Relaxed structures from a DFT study of interstitial C in SrTiO3 (Pm-3m)

They can include metastable forms and reference structures, such as a clean host or a free molecule. Learned potentials proposed many of the starting structures, and made any amorphous part.

A periodic cell (CO36Sr12Ti12, charge +2), relaxed in HSE06 with forces of up to 0.22 eV/Å left:
61
Lattice="3.9067 7.8133 3.9067 3.9067 3.9067 -7.8133 -3.9067 7.8133 -3.9067" pbc="T T T"
O -0.033 9.793 -9.725
Ti 2.014 9.794 -9.63
O 1.891 11.753 -9.639
Sr 0.072 7.833 -7.816
O 1.971 9.705 -7.823
Sr 0.025 11.774 -7.825
O 1.894 13.732 -7.814
Sr 3.883 15.607 -7.817
Sr 3.921 7.817 -7.74
Ti 2.01 13.694 -5.978
O 3.841 5.849 -5.889
O 3.882 9.813 -5.853
O 1.895 11.719 -5.933
O 3.884 13.659 -5.934
O 1.941 15.628 -5.873
Ti 1.965 5.922 -5.773
O 1.956 7.828 -5.842
O 5.781 7.836 -5.818
O -0.057 9.702 -5.843
Ti 2.036 9.832 -5.795
Ti -1.916 9.896 -5.848
C -1.746 7.274 -4.437
O 1.993 13.668 -3.967
Sr 0.061 3.935 -3.879
O 1.971 5.891 -3.9
Sr 4.007 7.83 -3.914
O 5.9 9.801 -3.91
O -1.994 9.899 -3.883
O 1.996 9.861 -3.908
Sr -0.019 11.66 -3.948
Sr 4.004 11.674 -3.948
O 5.778 13.72 -3.928
Sr 0.444 7.958 -3.775
Sr 7.528 11.852 -3.776
O 1.91 17.448 -3.845
Ti 1.969 13.449 -2.207
O -0.047 13.535 -2.157
O -0.054 5.894 -2.063
O 1.953 3.905 -2.019
Ti -1.903 9.724 -2.013
O 3.904 9.762 -1.951
O -0.024 1.988 -1.918
Ti 2.026 5.892 -1.888
O 3.874 5.853 -1.905
O 2.003 7.818 -1.887
Ti 2.063 9.746 -1.851
O -0.013 9.771 -1.944
Ti 5.923 9.759 -1.912
O 1.954 11.69 -1.885
O 5.795 11.714 -1.905
O 3.82 13.687 -1.942
O 1.714 15.474 -1.706
O 1.682 13.931 -0.161
O 1.837 5.828 -0.037
Sr 0.053 7.822 0.033
Sr 3.902 7.815 0.018
O 1.985 9.762 -0.007
O 1.903 11.776 1.819
O 1.979 7.829 1.947
Ti 2.024 5.812 1.961
Ti 1.999 9.791 1.985

A periodic cell (CO36Sr12Ti12, charge +1, net moment 1 μB), relaxed in HSE06 with forces of up to 0.22 eV/Å left:
61
Lattice="3.9067 7.8133 3.9067 3.9067 3.9067 -7.8133 -3.9067 7.8133 -3.9067" pbc="T T T"
O -0.007 9.784 -9.688
O 2.009 9.695 -7.792
O 1.853 13.724 -7.843
Sr 3.931 15.654 -7.753
Sr 0.034 11.632 -7.716
C 3.903 5.575 -5.879
Ti 1.692 5.895 -5.873
O 3.943 6.761 -5.945
O -1.854 7.805 -5.871
Ti -1.947 9.749 -5.865
Ti 1.943 9.714 -5.872
O -0.016 9.875 -5.869
O 2.039 11.697 -5.905
Ti 1.966 13.673 -5.874
O 3.904 13.706 -5.932
O 1.639 7.816 -5.806
O 3.913 9.595 -5.803
O 5.773 11.695 -5.808
O 0.015 13.601 -5.787
O 1.916 15.599 -5.813
O 2.113 5.814 -3.957
Sr 0.035 11.736 -3.979
Sr 3.893 11.689 -3.962
Sr 3.876 15.663 -3.963
Sr -0.032 7.824 -3.885
O 5.919 9.708 -3.897
O 1.932 9.797 -3.888
O 2.036 13.613 -3.894
O 5.784 13.691 -3.851
O -1.921 9.72 -3.837
Sr 3.938 7.909 -3.722
O 0.026 5.845 -2.079
Ti -1.95 5.93 -1.996
Ti 1.98 5.871 -2.01
O 2.025 7.775 -1.988
Ti 2.018 9.793 -1.958
O 3.887 9.769 -1.977
Ti 5.888 9.83 -1.954
O -1.594 11.748 -1.972
O 5.745 11.662 -1.982
Ti 1.857 13.674 -1.987
O 0.013 13.825 -2.046
O -0.003 1.883 -1.872
O 1.912 3.89 -1.933
O -1.85 7.757 -1.878
O 0.066 9.607 -1.861
Ti -1.711 9.819 -1.941
O 1.84 11.696 -1.9
O 3.829 13.529 -1.81
Sr -0.015 4.034 -0.272
O 1.874 5.869 -0.004
Sr 0.028 7.771 0.018
Sr 3.909 7.82 -0.017
O 2.03 9.708 0.017
O 5.812 9.771 0.028
Sr 3.893 11.679 0.027
O 1.826 13.706 0.007
Ti 1.923 5.804 1.92
Ti 1.947 9.758 1.929
O 1.977 11.688 1.924
Sr 3.846 7.725 3.783

A periodic cell (CO36Sr12Ti12, charge -1, net moment 1 μB), relaxed in HSE06 with forces of up to 0.15 eV/Å left:
61
Lattice="3.9067 7.8133 3.9067 3.9067 3.9067 -7.8133 -3.9067 7.8133 -3.9067" pbc="T T T"
O -0.004 9.803 -9.673
O 2.033 9.694 -7.801
Sr 3.919 11.709 -7.799
O 1.857 13.742 -7.815
Sr 3.909 15.628 -7.795
Sr 0.026 11.667 -7.724
O 3.906 13.716 -5.954
C 3.903 5.362 -5.941
Ti 1.942 5.894 -5.875
O 3.916 6.688 -5.912
O -1.854 7.821 -5.874
Ti 1.964 9.703 -5.858
Ti -1.931 9.757 -5.856
O -0.017 9.886 -5.91
O 2.03 11.719 -5.911
Ti 1.963 13.673 -5.875
O 1.659 7.863 -5.795
O 3.909 9.626 -5.776
O 5.783 11.719 -5.794
O 1.922 15.603 -5.795
O 0.012 13.62 -5.748
O 2.086 5.846 -3.913
Sr -0.019 7.811 -3.883
O 5.939 9.705 -3.898
O -1.875 9.76 -3.889
O 1.894 9.818 -3.893
Sr 0.033 11.722 -3.929
Sr 3.907 11.697 -3.922
O 2.073 13.611 -3.894
O 5.759 13.742 -3.886
Sr 3.898 15.647 -3.933
Sr 3.923 7.889 -3.757
O 0.031 5.803 -2.08
O 0.026 13.815 -2.076
Ti -1.965 5.92 -1.978
Ti 1.955 5.861 -2
O 1.983 7.784 -1.987
O 3.868 9.73 -2.001
Ti -1.95 9.794 -1.959
O 5.666 11.642 -1.979
O -1.645 11.775 -1.989
Ti 1.981 13.662 -1.978
O -0.002 1.898 -1.869
O 1.923 3.904 -1.932
O -1.771 7.732 -1.882
O 0.031 9.661 -1.853
Ti 1.917 9.765 -1.942
Ti 5.848 9.83 -1.948
O 1.866 11.708 -1.894
O 3.868 13.567 -1.827
Sr -0.006 3.995 -0.21
O 1.847 5.896 -0.001
Sr 3.913 7.821 -0.015
O 2.033 9.706 0.012
O 5.788 9.782 0.021
Sr 3.89 11.697 -0.014
O 1.835 13.704 0.003
Ti 1.965 5.794 1.919
Ti 1.95 9.761 1.95
O 1.973 11.694 1.908
Sr 3.871 7.707 3.756

A periodic cell (CO36Sr12Ti12, charge -2), relaxed in HSE06 with forces of up to 0.18 eV/Å left:
61
Lattice="3.9067 7.8133 3.9067 3.9067 3.9067 -7.8133 -3.9067 7.8133 -3.9067" pbc="T T T"
Ti 1.935 9.806 -9.783
Ti 1.882 13.639 -9.762
O 1.927 7.786 -9.712
O 0.008 9.833 -9.627
O 2.086 9.786 -7.8
Sr 3.917 11.692 -7.787
O 1.842 13.629 -7.776
Sr 3.916 15.575 -7.786
Sr 0.016 11.668 -7.695
C 3.914 5.294 -5.956
O 3.916 13.644 -5.985
Ti 2.048 5.825 -5.854
O 3.93 6.694 -5.903
O 1.716 7.851 -5.891
O -0.007 9.818 -5.938
Ti 1.97 13.644 -5.864
O 1.995 15.595 -5.864
O -1.891 7.8 -5.78
Ti -1.919 9.744 -5.817
Ti 1.975 9.674 -5.841
O 1.988 11.705 -5.794
Ti 5.848 13.642 -5.82
O -0.043 5.777 -5.674
O 3.914 9.658 -5.728
O 0.022 13.656 -5.687
O 2.111 5.932 -3.865
Sr 0.027 7.782 -3.9
O 1.868 9.698 -3.882
O -1.815 9.834 -3.908
O 5.972 9.778 -3.883
Sr 0.027 11.697 -3.884
Sr 3.916 11.67 -3.893
O 5.707 13.634 -3.905
O 2.13 13.685 -3.882
Sr 3.909 15.62 -3.908
Sr 3.947 7.862 -3.751
O 0.032 5.752 -2.092
O 0.027 13.754 -2.107
O 1.97 3.892 -2.004
Ti 1.954 5.841 -1.98
O -1.728 7.722 -1.991
O 3.897 9.681 -2.015
O 1.924 11.688 -1.988
Ti 2.024 13.635 -1.966
O 1.952 7.772 -1.872
Ti 1.905 9.734 -1.912
Ti 5.849 9.803 -1.919
O 5.657 11.636 -1.863
O -1.68 11.76 -1.884
O 0.008 1.936 -1.827
O 0.056 9.689 -1.802
Sr -0.012 3.974 -0.18
Sr 0.003 15.491 -0.16
O 1.815 5.792 0.012
Sr 3.913 7.805 0.006
O 5.771 9.679 0.029
O 2.081 9.79 0.021
Sr 3.881 11.67 0.005
O 1.8 13.585 0.013
Ti 1.986 5.762 1.937
O 1.939 7.8 1.935

A periodic cell (CO36Sr12Ti12, charge +3, net moment 1 μB), relaxed in HSE06 with forces of up to 0.12 eV/Å left:
61
Lattice="3.9067 7.8133 3.9067 3.9067 3.9067 -7.8133 -3.9067 7.8133 -3.9067" pbc="T T T"
Ti 1.964 13.598 -9.65
Ti 1.961 9.808 -9.618
O 1.972 11.729 -9.435
O 1.922 5.993 -7.827
Sr 0.028 7.809 -7.794
Sr 3.847 7.823 -7.766
O 1.932 9.599 -7.821
Sr 0.006 11.748 -7.821
O 1.941 13.853 -7.818
Sr 3.877 15.608 -7.778
Sr 3.959 11.707 -7.741
Ti -1.958 9.935 -6.004
O 1.996 11.725 -5.986
O 3.918 5.826 -5.908
O 3.907 9.74 -5.881
Ti 1.97 13.661 -5.873
O 3.887 13.729 -5.862
O 3.901 17.606 -5.898
O -0.037 5.866 -5.821
Ti 1.946 5.855 -5.838
O -0.019 9.802 -5.83
Ti 1.966 9.784 -5.791
O 5.842 11.73 -5.784
O 0.019 13.61 -5.835
O 1.971 7.815 -5.75
O 1.915 15.636 -5.711
C -1.761 7.818 -4.649
O -2.03 6.63 -4.056
O -2.027 9.01 -4.053
Sr 3.95 11.685 -3.958
O 1.972 2.096 -3.892
Sr 0.027 3.944 -3.912
O 1.998 5.761 -3.876
Sr 3.943 7.811 -3.918
O 5.829 9.635 -3.91
O 1.996 9.888 -3.889
Sr 0.016 11.685 -3.903
Sr 7.467 11.722 -3.852
O 1.964 13.529 -3.895
Sr 0.45 7.813 -3.753
Ti 1.954 13.511 -2.087
O 1.873 15.635 -2.068
O -0.013 2.016 -1.97
O 0.013 5.902 -1.986
O 2.086 7.815 -1.962
O 0.007 9.733 -2.003
Ti 5.859 9.727 -2.001
O 5.805 11.733 -2.032
O -0.012 13.617 -1.959
Ti 1.996 5.878 -1.898
Ti 2.003 9.751 -1.858
O 3.906 9.809 -1.91
O 1.936 3.895 -1.716
O 1.94 11.742 -1.711
O 1.958 5.972 0.002
Sr 3.858 7.816 0.012
O 1.924 9.663 0.005
O 1.948 3.834 1.713
O 1.948 11.806 1.715
Ti 1.965 5.796 1.901
Ti 1.966 9.805 1.955

A periodic cell (CO36Sr12Ti12, net moment 2 μB), relaxed in HSE06 with forces of up to 0.19 eV/Å left:
61
Lattice="3.9067 7.8133 3.9067 3.9067 3.9067 -7.8133 -3.9067 7.8133 -3.9067" pbc="T T T"
O -0.006 9.798 -9.677
O 2.027 9.705 -7.798
O 1.881 13.733 -7.821
Sr 3.926 15.639 -7.774
Sr 0.023 11.675 -7.736
C 3.904 5.43 -5.949
Ti 1.779 5.89 -5.871
O 3.933 6.699 -5.916
O -1.858 7.812 -5.872
Ti 1.942 9.717 -5.87
Ti -1.937 9.758 -5.856
O -0.012 9.871 -5.914
O 2.034 11.71 -5.898
Ti 1.968 13.676 -5.886
O 3.906 13.712 -5.95
Ti 5.852 13.666 -5.863
O 1.661 7.833 -5.812
O 3.911 9.617 -5.784
O 5.784 11.707 -5.808
O 0.013 13.617 -5.777
O 1.921 15.61 -5.802
Sr 0.03 11.73 -3.962
O 2.052 5.848 -3.92
Sr -0.019 7.812 -3.885
O 5.934 9.709 -3.896
O -1.843 9.755 -3.877
O 1.897 9.797 -3.891
Sr 3.897 11.69 -3.943
O 2.062 13.619 -3.894
O 5.729 13.715 -3.878
Sr 3.884 15.66 -3.948
Sr 3.926 7.878 -3.76
O 0.023 5.828 -2.059
O 0.027 13.802 -2.068
Ti -1.95 5.917 -1.983
Ti 1.962 5.863 -2.004
O 1.998 7.785 -1.971
Ti -1.796 9.799 -1.954
O 3.875 9.751 -2.001
Ti 5.871 9.823 -1.951
O 5.701 11.662 -1.972
O -1.629 11.757 -1.974
Ti 1.901 13.67 -1.988
O 1.916 3.899 -1.937
O -1.805 7.757 -1.886
Ti 1.986 9.775 -1.948
O 1.863 11.702 -1.905
O -0.002 1.895 -1.85
O 0.04 9.648 -1.844
O 3.863 13.558 -1.817
Sr -0.011 3.997 -0.208
O 1.863 5.878 0.005
Sr 0.024 7.785 0.018
Sr 3.908 7.821 -0.018
O 2.04 9.717 0.016
O 5.787 9.775 0.021
Sr 3.887 11.69 0.016
O 1.837 13.698 0.006
Ti 1.933 5.8 1.921
O 1.974 11.698 1.923
Sr 3.862 7.713 3.773

A periodic cell (CO36Sr12Ti12), relaxed in HSE06 with forces of up to 0.13 eV/Å left:
61
Lattice="3.9067 7.8133 3.9067 3.9067 3.9067 -7.8133 -3.9067 7.8133 -3.9067" pbc="T T T"
O -0.003 9.807 -9.691
O 1.933 5.897 -7.765
O 2.014 9.704 -7.795
O 1.827 13.714 -7.831
Sr 3.923 15.64 -7.781
Sr 0.029 11.627 -7.711
C 3.901 5.452 -5.905
Ti 1.835 5.92 -5.874
O 3.943 6.69 -5.903
O -1.85 7.819 -5.852
Ti 1.949 9.718 -5.865
Ti -1.949 9.753 -5.871
O -0.022 9.894 -5.866
O 2.029 11.712 -5.9
Ti 1.963 13.677 -5.874
O 3.904 13.703 -5.926
O 1.648 7.855 -5.803
O 3.912 9.602 -5.793
O 5.784 11.713 -5.799
O 0.016 13.61 -5.75
O 1.926 15.593 -5.82
Sr 3.889 15.65 -3.954
O 2.141 5.83 -3.936
Sr -0.034 7.826 -3.885
O -1.966 9.747 -3.86
O 5.921 9.721 -3.896
O 1.922 9.805 -3.891
Sr 0.025 11.729 -3.942
Sr 3.903 11.704 -3.932
O 2.055 13.626 -3.89
Sr 3.924 7.912 -3.727
O 0.04 5.798 -2.085
Ti -1.95 5.928 -1.995
Ti 1.971 5.864 -2.005
O 1.984 7.771 -1.986
O 3.866 9.721 -1.972
Ti -1.865 9.823 -1.956
Ti 1.952 9.779 -1.956
Ti 5.866 9.836 -1.954
O 5.673 11.635 -1.966
O -1.616 11.782 -1.966
Ti 1.928 13.669 -1.987
O 0.034 13.833 -2.048
O 1.917 3.894 -1.942
O -1.776 7.729 -1.888
O 0.032 9.649 -1.878
O 1.867 11.703 -1.909
O 3.871 13.561 -1.835
Sr -0.01 4.015 -0.24
O 1.861 5.883 -0.002
Sr 0.018 7.799 0.007
Sr 3.905 7.818 -0.023
O 2.007 9.714 0.014
O 5.824 9.753 0.027
Sr 3.889 11.695 -0.019
O 1.844 13.683 0.006
Ti 1.936 5.805 1.913
Ti 1.946 9.761 1.924
O 1.97 11.684 1.932
O 3.902 9.703 2.002
Sr 3.866 7.707 3.762

A periodic cell (CO36Sr12Ti12, charge +4), relaxed in DD-RSH-CAM with forces of up to 0.11 eV/Å left:
61
Lattice="3.9067 7.8133 3.9067 3.9067 3.9067 -7.8133 -3.9067 7.8133 -3.9067" pbc="T T T"
Ti 1.957 9.812 -9.559
Ti 1.959 13.614 -9.583
O 1.969 11.732 -9.452
O 1.922 5.971 -7.821
Sr 0.059 7.792 -7.839
O 1.932 9.604 -7.792
Sr -0.001 11.767 -7.825
O 1.937 13.85 -7.794
Sr 3.873 15.607 -7.76
Sr 3.842 7.818 -7.747
Sr 3.959 11.706 -7.724
Ti -1.952 9.979 -6.043
O 1.984 11.726 -5.968
O 3.933 5.824 -5.92
O 3.914 9.743 -5.867
Ti 1.963 13.653 -5.857
O 3.897 13.713 -5.864
O 3.925 17.613 -5.919
O -0.049 5.872 -5.81
Ti 1.917 5.872 -5.823
O 1.952 7.818 -5.751
O -0.033 9.805 -5.816
Ti 1.953 9.788 -5.772
O 5.85 11.725 -5.79
O 0.014 13.639 -5.831
O 1.942 15.635 -5.708
C -1.961 7.819 -4.712
O -1.965 6.704 -4.122
O -1.961 8.937 -4.122
Sr 3.944 11.666 -3.968
O 1.986 2.097 -3.908
Sr 0.029 3.931 -3.917
O 1.992 5.79 -3.879
Sr 3.926 7.824 -3.906
O 5.835 9.655 -3.9
O 1.98 9.87 -3.889
Sr 0.003 11.695 -3.908
O 1.971 13.518 -3.905
Sr 7.37 11.727 -3.795
Sr 0.414 7.818 -3.749
Ti 1.951 13.462 -2.124
O 1.943 15.634 -2.075
O 0.032 1.985 -1.952
O -0.009 5.903 -2
O 2.032 7.815 -1.968
O -0.013 9.735 -2.013
Ti 5.837 9.71 -1.997
O 5.79 11.738 -1.999
Ti 1.986 5.885 -1.903
Ti 1.989 9.741 -1.863
O 3.901 9.772 -1.915
O 0.039 13.639 -1.941
O 1.938 3.915 -1.75
O 1.952 11.72 -1.733
O 1.959 5.957 0.007
Sr 3.831 7.811 -0.001
O 1.936 9.676 0.003
O 1.958 3.849 1.746
O 1.956 11.79 1.762
Ti 1.954 5.797 1.906
Ti 1.963 9.798 1.954

A periodic cell (CO36Sr12Ti12, charge +3, net moment 1 μB), relaxed in DD-RSH-CAM with forces of up to 0.17 eV/Å left:
61
Lattice="3.9067 7.8133 3.9067 3.9067 3.9067 -7.8133 -3.9067 7.8133 -3.9067" pbc="T T T"
O 1.928 11.74 -9.757
O -0.025 9.82 -9.691
Ti 2.002 9.785 -9.574
Sr 0.066 7.83 -7.828
O 1.992 9.752 -7.796
Sr 0.016 11.787 -7.843
O 1.902 13.683 -7.837
Sr 3.855 15.583 -7.813
Sr 3.915 7.815 -7.723
Ti 1.996 13.679 -5.986
O 3.9 13.65 -5.968
O 3.833 5.859 -5.894
Ti -1.94 9.947 -5.857
O 1.913 11.714 -5.892
O 1.978 15.62 -5.905
Ti 1.946 5.934 -5.778
O -0.145 5.964 -5.759
O 1.951 7.837 -5.842
O 5.83 7.831 -5.839
O -0.048 9.721 -5.84
Ti 2.003 9.82 -5.785
O 3.912 9.802 -5.836
O -2.167 7.704 -5.514
C -1.836 7.177 -4.452
Sr -0.05 11.667 -3.957
Sr 4.003 11.651 -3.974
O 2.038 13.676 -3.985
Sr 0.058 3.921 -3.889
O 1.963 5.915 -3.894
Sr 4.002 7.824 -3.93
O 1.986 9.806 -3.905
O 5.921 9.801 -3.914
O -1.949 9.853 -3.902
O 5.748 13.708 -3.917
Sr 0.399 7.961 -3.774
Sr 7.461 11.876 -3.752
O 1.9 17.443 -3.835
Ti 1.948 13.403 -2.264
O 0.035 13.57 -2.123
O 1.968 3.924 -2.012
O -0.048 5.886 -2.036
Ti -1.896 9.732 -2.014
O 3.917 9.718 -1.964
O 2.01 11.675 -1.957
O -0.013 2.006 -1.888
Ti 2.01 5.904 -1.907
O 3.889 5.873 -1.923
O 1.975 7.819 -1.902
Ti 2.058 9.732 -1.869
Ti 5.907 9.739 -1.917
O 0.005 9.777 -1.938
O 5.767 11.73 -1.899
O 1.707 13.91 -0.093
O 1.887 5.84 -0.028
Sr 0.057 7.825 0.04
Sr 3.874 7.822 -0.016
O 2.013 9.78 -0.012
O 1.999 7.826 1.943
O 1.899 11.787 1.863
Ti 1.998 5.829 1.954
Ti 1.975 9.797 1.967

A periodic cell (CO36Sr12Ti12, charge +2), relaxed in DD-RSH-CAM with forces of up to 0.14 eV/Å left:
61
Lattice="3.9067 7.8133 3.9067 3.9067 3.9067 -7.8133 -3.9067 7.8133 -3.9067" pbc="T T T"
O -0.027 9.779 -9.74
Ti 2.001 9.801 -9.619
O 1.877 11.75 -9.642
Sr 0.07 7.831 -7.815
O 1.957 9.713 -7.818
Sr 0.019 11.773 -7.824
O 1.916 13.73 -7.812
Sr 3.88 15.609 -7.806
Sr 3.916 7.815 -7.735
Ti 2.001 13.691 -5.966
O 3.837 5.856 -5.871
O 3.883 9.8 -5.87
O 1.92 11.719 -5.926
O 3.887 13.675 -5.913
O 1.934 15.627 -5.874
O 1.91 3.9 -5.811
Ti 1.953 5.917 -5.789
O 1.94 7.826 -5.841
O 5.795 7.832 -5.819
O -0.054 9.731 -5.823
Ti 2.026 9.828 -5.801
Ti -1.926 9.906 -5.842
C -1.725 7.271 -4.445
Sr 4.011 11.677 -3.953
O 1.961 13.661 -3.968
Sr 0.061 3.933 -3.877
O 1.938 5.888 -3.905
Sr 4.009 7.825 -3.921
O 5.885 9.796 -3.908
O -2.01 9.896 -3.884
O 2.015 9.853 -3.908
Sr -0.032 11.662 -3.942
O 5.806 13.721 -3.932
Sr 0.448 7.967 -3.771
Sr 7.531 11.844 -3.778
O 1.936 17.459 -3.844
Ti 1.953 13.442 -2.212
O -0.043 13.543 -2.133
O 1.941 3.91 -2.008
O -0.054 5.907 -2.028
Ti -1.913 9.727 -2.004
O -0.017 9.761 -1.957
O 3.819 13.653 -1.98
O -0.016 1.974 -1.935
O 3.872 5.842 -1.937
Ti 2.017 5.894 -1.898
O 2.013 7.822 -1.892
Ti 2.061 9.754 -1.855
O 3.905 9.776 -1.928
Ti 5.917 9.755 -1.911
O 1.94 11.686 -1.895
O 1.742 15.46 -1.708
O 1.72 13.929 -0.173
O 1.866 5.835 -0.036
Sr 0.053 7.832 0.033
Sr 3.9 7.825 0.013
O 1.969 9.765 -0.008
O 1.927 11.778 1.835
O 1.974 7.829 1.949
Ti 2.015 5.815 1.956
Ti 1.993 9.795 1.973

A periodic cell (CO36Sr12Ti12, charge +1, net moment 1 μB), relaxed in DD-RSH-CAM with forces of up to 0.16 eV/Å left:
61
Lattice="3.9067 7.8133 3.9067 3.9067 3.9067 -7.8133 -3.9067 7.8133 -3.9067" pbc="T T T"
O -0.01 9.792 -9.703
O 1.995 9.709 -7.795
O 1.883 13.71 -7.848
Sr 3.934 15.658 -7.75
O 1.895 5.863 -7.748
Sr 0.029 11.63 -7.713
C 3.902 5.573 -5.871
Ti 1.679 5.885 -5.873
O 3.952 6.749 -5.928
O -1.88 7.81 -5.856
Ti 1.941 9.712 -5.874
Ti -1.956 9.755 -5.863
O -0.018 9.866 -5.858
O 2.02 11.694 -5.895
Ti 1.968 13.675 -5.879
O 3.904 13.69 -5.908
O 1.66 7.806 -5.824
O 3.918 9.598 -5.823
O 5.792 11.695 -5.819
O 0.017 13.61 -5.817
O 1.929 15.596 -5.826
O 2.068 5.831 -3.952
Sr 0.029 11.745 -3.98
Sr 3.89 11.69 -3.972
Sr 3.874 15.667 -3.966
Sr -0.026 7.825 -3.893
O 5.9 9.723 -3.893
O 1.951 9.779 -3.889
O 2.001 13.628 -3.898
O -1.923 9.736 -3.837
Sr 3.941 7.917 -3.712
O 0.025 5.836 -2.058
Ti -1.952 5.932 -1.995
Ti 1.985 5.874 -2.01
O 2.021 7.772 -1.975
O 3.89 9.75 -1.959
Ti 2.016 9.793 -1.956
Ti 5.885 9.833 -1.951
O -1.609 11.738 -1.959
O 5.73 11.664 -1.965
Ti 1.862 13.675 -1.986
O 0.013 13.811 -2.014
O -0.006 1.897 -1.877
O 1.917 3.891 -1.945
O -1.838 7.756 -1.897
O 0.075 9.616 -1.879
Ti -1.696 9.815 -1.944
O 1.857 11.695 -1.915
O 3.82 13.547 -1.848
Sr -0.016 4.035 -0.27
O 1.899 5.857 -0.005
Sr 0.031 7.774 0.017
Sr 3.906 7.818 -0.01
O 2.016 9.723 0.024
O 5.826 9.76 0.03
Sr 3.889 11.687 0.012
O 1.848 13.688 0.012
Ti 1.925 5.807 1.918
Ti 1.946 9.761 1.933
O 1.966 11.686 1.941
Sr 3.852 7.723 3.781

A periodic cell (CO36Sr12Ti12, charge -1, net moment 1 μB), relaxed in DD-RSH-CAM with forces of up to 0.12 eV/Å left:
61
Lattice="3.9067 7.8133 3.9067 3.9067 3.9067 -7.8133 -3.9067 7.8133 -3.9067" pbc="T T T"
O -0.001 9.827 -9.704
O 1.886 5.909 -7.794
O 2.004 9.717 -7.803
O 1.897 13.723 -7.812
Sr 3.907 15.629 -7.797
Sr 0.02 11.657 -7.705
C 3.904 5.345 -5.911
Ti 1.937 5.89 -5.872
O 3.918 6.664 -5.891
O -1.892 7.824 -5.858
Ti 1.962 9.709 -5.859
Ti -1.934 9.761 -5.857
O -0.022 9.863 -5.878
O 2.001 11.722 -5.894
Ti 1.966 13.675 -5.873
O 3.906 13.689 -5.917
O 1.689 7.868 -5.817
O 3.906 9.648 -5.81
O 5.809 11.728 -5.812
O 0.01 13.64 -5.79
O 1.946 15.597 -5.817
O 2.036 5.86 -3.904
Sr -0.012 7.816 -3.895
O 5.909 9.727 -3.895
O -1.905 9.774 -3.895
O 1.929 9.801 -3.895
Sr 0.023 11.72 -3.922
Sr 3.909 11.705 -3.928
O 2.025 13.632 -3.895
Sr 3.904 15.641 -3.932
Sr 3.923 7.89 -3.757
O 0.034 5.781 -2.043
Ti -1.96 5.92 -1.98
Ti 1.951 5.861 -1.994
O 1.964 7.781 -1.974
O 3.878 9.696 -1.969
Ti -1.942 9.79 -1.96
O 5.639 11.634 -1.963
O -1.677 11.781 -1.971
Ti 1.974 13.661 -1.978
O 0.018 13.791 -2.039
O -0.003 1.924 -1.898
O 1.941 3.903 -1.944
O -1.74 7.723 -1.912
O 0.047 9.687 -1.89
Ti 1.927 9.762 -1.945
Ti 5.843 9.829 -1.946
O 1.898 11.705 -1.914
O 3.854 13.598 -1.873
Sr -0.007 3.989 -0.195
Sr -0.022 15.528 -0.152
O 1.882 5.885 0.002
Sr 0.007 7.806 0.007
Sr 3.911 7.815 -0.012
O 2.003 9.726 0.011
O 5.822 9.763 0.019
Sr 3.891 11.71 -0.021
O 1.869 13.68 0.006
Ti 1.968 5.803 1.92
Ti 1.948 9.767 1.945
O 1.954 11.693 1.929

A periodic cell (CO36Sr12Ti12, charge -2), relaxed in DD-RSH-CAM with forces of up to 0.13 eV/Å left:
61
Lattice="3.9067 7.8133 3.9067 3.9067 3.9067 -7.8133 -3.9067 7.8133 -3.9067" pbc="T T T"
Ti 1.873 13.634 -9.76
O 1.943 7.783 -9.727
O 0.012 9.825 -9.657
Sr 0.011 7.8 -7.807
O 2.054 9.77 -7.796
Sr 3.911 11.687 -7.791
O 1.884 13.644 -7.77
Sr 3.911 15.58 -7.788
Sr 0.018 11.663 -7.69
O 3.915 13.654 -5.954
C 3.911 5.303 -5.936
Ti 2.057 5.819 -5.855
O 3.936 6.705 -5.886
O 1.718 7.86 -5.872
O -0.008 9.82 -5.905
O 5.842 11.719 -5.867
Ti 1.974 13.645 -5.863
O 1.984 15.59 -5.854
O -1.9 7.806 -5.797
Ti -1.916 9.745 -5.818
Ti 1.972 9.677 -5.839
O 3.913 9.665 -5.76
O 1.99 11.713 -5.809
Ti 5.849 13.644 -5.825
O -0.055 5.777 -5.717
O 0.02 13.647 -5.73
O 2.061 5.917 -3.86
Sr 0.022 7.779 -3.901
O 1.901 9.715 -3.883
O -1.831 9.822 -3.913
O 5.946 9.77 -3.882
Sr 0.021 11.691 -3.884
Sr 3.92 11.672 -3.893
O 2.084 13.674 -3.88
O 5.731 13.652 -3.917
Sr 3.939 7.86 -3.754
O 0.036 5.756 -2.056
O 0.02 13.757 -2.076
O 1.963 3.891 -1.991
Ti 1.953 5.84 -1.978
Ti -1.964 5.89 -1.967
O -1.724 7.711 -1.974
O 3.902 9.68 -1.991
O 1.919 11.687 -1.972
Ti 2.019 13.635 -1.964
O 0.01 1.932 -1.854
O 1.963 7.768 -1.887
Ti 1.906 9.732 -1.913
Ti 5.841 9.795 -1.917
O 5.655 11.627 -1.883
O -1.678 11.769 -1.895
O 0.065 9.68 -1.837
Sr -0.004 3.964 -0.167
Sr 0 15.498 -0.153
O 1.849 5.805 0.016
Sr 3.915 7.799 0.004
O 5.799 9.69 0.027
O 2.055 9.777 0.016
Sr 3.888 11.678 0
O 1.83 13.6 0.018
Ti 1.993 5.766 1.938
